Within DFT-r2SCAN, intermetallic CaZnGa3 (space group No. 119) is found to have a unit-cell edge length a of 4.180 Å, a c of 10.90 Å, a theoretical density of 5.483 g/cm3 and a mean nearest-neighbor separation of 2.653 Å.
Within DFT-HSE06, barium strontium calcium sulfide (BaSr3Ca2S6) (space group No. 8) (remark: doubtful) is found to have an electron band mass of 0.42 mₑ.
Co2Si (space group Fm-3m) was studied in DFT-PBEsol, where its atomic volume equals 11.8 Å^3/atom. Measurements on Co2Si (Pnma) find a volume of 10.89 Å³/atom (diffraction).
Within DFT-r2SCAN, ordered Ga0.75Al0.25P0.5Sb0.5 (space group No. 160) (uniaxial strain ε = -1.2% along [11-20]) is found to have an atomic volume of 24.4 Å^3/atom.
2H delafossite GaCuO2 was studied in DFT-r2SCAN, where its isotropic average of the lattice thermal conductivity tensor at 300 K equals 31.44 W/(m K), its phonon thermal conductivity perpendicular to the c-axis at 300 K equals 24.67 W/(m K), its c-axis lattice thermal conductivity at 300 K equals 44.98 W/(m K) and its mean phonon thermal conductivity κ_ph at 300 K, excluding phonon-isotope scattering equals 31.98 W/(m K).
Within HSE12s, SnSi7 (space group P-4m2) (+1% biaxial strain in the (001) plane, other dimensions held) is found to have a theoretical direct band gap of 0.863 eV.
yttrium lutetium vanadium oxide (YLuV2O8) (space group No. 119) was studied in DFT-HSE06, where its theoretical density equals 5.246 g/cm3, its mean nearest-neighbor separation equals 1.793 Å, its unit-cell edge length a equals 7.080 Å, its c equals 6.236 Å and its mean bond length between the Y site and its 8 nearest neighbours equals 2.360 Å.
Within DFT-PBEsol, intermetallic NiCuIn4 (space group No. 123) (at a pressure of 6 GPa) is found to have a minimum optical phonon frequency ω_min at the Γ point (imaginary modes negative) of 85.48 1/cm.
Within SevenNet-0 (machine-learned potential), intermetallic TaIr5 (space group No. 65) (+1.5% (001) biaxial strain, out-of-plane dimension fixed) (remark: without LO-TO splitting) is found to have a top zone-centre optical mode of 138 1/cm.
Within HISS, Rb2HgSiSe4 (space group I-42m) (remark: without LO-TO splitting) is found to have a top zone-centre optical mode of 426 1/cm.
Within DFT-HSE06, ordered In0.75Al0.25P0.75As0.25 (space group No. 160) (same cell size and shape as In3AlP3Sb) is found to have a theoretical direct band gap of 1.298 eV.
ordered BeZn0.5Cd0.5Se2 (space group No. 82) was studied in DFT-r2SCAN, where its atomic volume equals 21.0 Å^3/atom.
Within rVV10, Si2TiS3Se3 (space group P3m1) is found to have a bulk elastic modulus of 41 GPa.
Within DFT (LDA), zirconium germanide (Zr2Ge) (space group No. 140) is found to have a formation energy of -0.80 eV per atom.
magnesium lead sulfide (Mg2Pb3S5) (space group No. 166) was studied in MACE-MPA-0 (machine-learned potential), where its C44 equals 38.21 GPa, its ν_H equals 0.294, its longitudinal sound speed in the polycrystalline material equals 3.943 km/s, its speed of sound (shear waves, polycrystal) equals 2.131 km/s and its elastic-constant Debye temperature T_D equals 248.1 K.
potassium platinum chloride (K2PtCl4) (space group No. 123) was studied in PET-OMAD-S (machine-learned potential), where its atomic volume equals 28.5 Å^3/atom. Experimentally, it has a volume of 29.23 Å³/atom (diffraction).
ordered ScSi0.5Ge0.5S3 (space group No. 146) was studied in r2SCAN+D3(BJ), where its harmonic mean of the directional hole effective masses equals 3.990 mₑ.
intermetallic Ta2BeCo3 (space group No. 166) was studied in OFR2, where its density of states within about 0.2 eV of the Fermi energy equals 0.936 states/eV per atom.
potassium aluminum oxide (KAlO2) (space group No. 164) was studied in DFT-r2SCAN (remark: without LO-TO splitting), where its top zone-centre optical mode equals 652 1/cm.
Zr2Ru3In (space group P4/mmm) was studied in PET-MAD-S 1.6 (machine-learned potential), where its C44 equals 54.42 GPa, its ν_H equals 0.281, its longitudinal sound speed in the polycrystalline material equals 5.131 km/s, its speed of sound (shear waves, polycrystal) equals 2.832 km/s and its elastic-constant Debye temperature T_D equals 364.9 K.
Within DFT-r2SCAN, tungsten phosphide (WP2) (space group No. 71) is found to have a theoretical density of 9.070 g/cm3, a mean nearest-neighbor separation of 2.400 Å, a unit-cell edge length a of 3.271 Å, a length of lattice vector b of 4.586 Å, a c of 12.00 Å and a mean bond length between the W site and its 8 nearest neighbours of 2.528 Å. In the lab, WP2 (phase not stated) shows a density of 9.17 g/cm³ (X-ray).
Within DFT (LDA), CsRbAuBi (space group Ama2) is found to have an electron band mass of 0.20 mₑ.
Within DFT-r2SCAN, magnesium cadmium sulfide (MgCd2S3) (space group No. 119) is found to have an isotropic shear modulus μ (Hill approximation) of 18.32 GPa, a modulus of elasticity (Hill average) of 49.95 GPa, a C11 of 92.16 GPa, a C12 of 37.23 GPa and a C13 of 54.22 GPa.
vanadium tin oxide (VSnO4) (space group No. 65) was studied in PBEsol+SOC, where its theoretical energy gap equals 0.00 eV.